DFT results

Calculations on Cd₂ZnTe₂Se in Cmc2₁ with HSE06 yield an E_f of -0.7 eV/atom. With the study of a defect in DD-RSH-CAM (with r2SCAN+rVV10's lattice and size correction), we obtain for Znᵢ in ordered CdTe₀.₈₇₅Se₀.₁₂₅ in F4̄3m a depth of the defect donor level below the conduction band edge (DD-RSH-CAM functional) of 0.26 eV and a DD-RSH-CAM energy separation between the deepest defect level and the nearer of the VBM and CBM of 0.26 eV. With DD-r2SCANH with spin-orbit coupling, we obtain for Sr₂PbO₄ in Pbam a calculated band gap of 3.5 eV. In the lab, it shows an optical gap of 1.75 eV (roughly, at room temperature, by diffuse reflectance, on a powder). With r2SCAN, we obtain for the (112̄0) surface of In₇Te₁₀ in R32 a surface energy γ of 0.2 J/m².